Simulation summary

PET-OMat (a learned potential that was trained on PBE), at its own relaxed structure and not DFT's run on portlandite (calcium dihydroxide) finished: formation energy = -1.9 eV atom⁻¹; vs expt.: formation enthalpy = -986.1 kJ/mol (298.15 K, assessed experimental reference value)
optB86b-vdW run on BaGa4Se7 [Pc] finished: unit cell dimension a = 7.680 Å, unit cell dimension b = 6.554 Å, length of lattice vector c = 14.747 Å, angle β between lattice vectors a and c = 121.16 deg; vs expt.: a = 7.625, b = 6.511, c = 14.702 Å (X-ray diffraction, on the paper's own axes)
AM05 run on MAX-phase V₂GeC finished: bulk modulus = 199 GPa; vs expt.: bulk modulus = 165 GPa (MAX phase)
optB86b-vdW run on LiEuPSe₄ [Ama2] finished: spin contribution to the Eu magnetic moment = 6.73 μB
optB86b-vdW run on calcium subnitride [R-3m] finished: V/N = 23 Å^3/atom; vs expt.: volume = 24.02 Å³/atom (298 K, diffraction)
rev-vdW-DF2 run on ScAu₂ [I4/mmm] finished: V/N = 18 Å^3/atom
vdW-DF-cx run on niobium(III) nitride [Fm-3m] finished: unit cell dimension a = 4.391 Å; vs expt.: a = 4.42 Å (rock salt)
revPBE run on orthorhombic dinickel silicide finished: G_iso = 58.9 GPa, E (polycrystalline average) = 159 GPa, aggregate Poisson's ratio = 0.353, single-crystal elastic constant C11 = 200 GPa, single-crystal elastic constant C12 = 142 GPa, single-crystal elastic constant C13 = 136 GPa; vs expt.: Young's modulus = 160.88 GPa
DFT (r2SCAN) run on Gd5Si3 [P63/mcm] finished: formation energy = -0.7 eV atom⁻¹
DFT (PBEsol) run on cesium hexaiodotellurate(IV) [Fm-3m] finished: formation energy = -0.8 eV atom⁻¹
revPBE+D3 run on tetragonal potassium hyperoxide finished: unit cell dimension a = 3.964 Å, length of lattice vector c = 6.785 Å; vs expt.: a = 4.034, c = 6.699 Å (α)
HSEsol run on zincblende indium monoarsenide finished: calculated Eg = 0.4 eV; vs expt.: band gap = 0.35 eV (300 K)
SCAN run on beta-silver orthomolybdate finished: V/N = 14 Å^3/atom; vs expt.: volume = 14.45 Å³/atom (298 K, diffraction)
revTPSS run on marcasite-type iron diselenide [Pnnm] finished: V/N = 16 Å^3/atom; vs expt.: volume = 16.61 Å³/atom (diffraction)
SCAN run on cesium vanadium trioxide [Pbcm] finished: calculated Eg = 3.5 eV; vs expt.: optical gap = 3.4 eV (approximate absorption edge)
DFT (r2SCAN) run on topaz-OH (Al₂SiO₄(OH)₂) [Pnma] finished: calculated Eg = 6.4 eV
RPBE run on B2 LuIr [Pm-3m] finished: unit cell dimension a = 3.387 Å; vs expt.: a = 3.33 Å (CsCl type)
r2SCAN, corrected for spin-orbit coupling run on monoclinic dicopper tin trisulfide finished: calculated Eg = 0.0 eV
r2SCAN+rVV10 run on dithorium trisulfide [Pnma] finished: net magnetic moment μ = 0.1 μ_B/atom
OFR2 run on L10 iron platinum [P4/mmm] (remark: in its own antiferromagnetic order) finished: net magnetic moment μ = 0.0 μ_B/atom; vs expt.: net moment = 1.7 μB/atom
rVV10 run on Na₇Co₂O₆ [C2/c] (remark: in its own antiferromagnetic order) finished: net magnetic moment μ = 0.0 μ_B/atom
revPBE+D3 run on Sr₂ZnSn₂OS₆ [P-42₁m] finished: V/N = 24 Å^3/atom
SCAN run on Nd₁₀OSe₁₄ [I4₁/acd] finished: formation energy = -2.2 eV atom⁻¹
r2SCANh run on T′-neodymium copper oxide, structure optimized with r2SCAN+U (remark: 4f levels left out) finished: calculated Eg = 1.6 eV
BEEF-vdW, with its ensemble's spread run on rutile iron difluoride [P4₂/mnm] finished: formation energy = -2.1 eV atom⁻¹; vs expt.: formation enthalpy = -711.3 kJ/mol (298 K)
vdW-DF3-opt2 run on LiTi₂O₄ spinel finished: spin contribution to the Ti magnetic moment = 0.00 μB
rVV10 run on LiBaB₉O₁₅ [R-3c] finished: calculated Eg = 5.3 eV
HSE06, corrected for spin-orbit coupling run on monoclinic sodium metathioantimonite [C2/c] finished: formation energy = -0.7 eV atom⁻¹
HSE06+D3 run on indium monoiodide [Cmcm] finished: calculated Eg = 1.3 eV
r2SCAN+D3 run on Ag₂In₂GeSe₆ [Cc] finished: V/N = 26 Å^3/atom; vs expt.: volume = 25.76 Å³/atom (diffraction)
rev-vdW-DF2 run on α-Li2IrO3 [C2/m] (remark: the same as without the splitting, since it is a metal in rev-vdW-DF2) finished: highest zone-center phonon frequency with LO-TO splitting = 593 cm-1
LC-ωPBE run on Ag₂MoI₄O₁₄ [C2/c], with r2SCAN cell and atomic positions finished: calculated smallest direct gap = 8.59 eV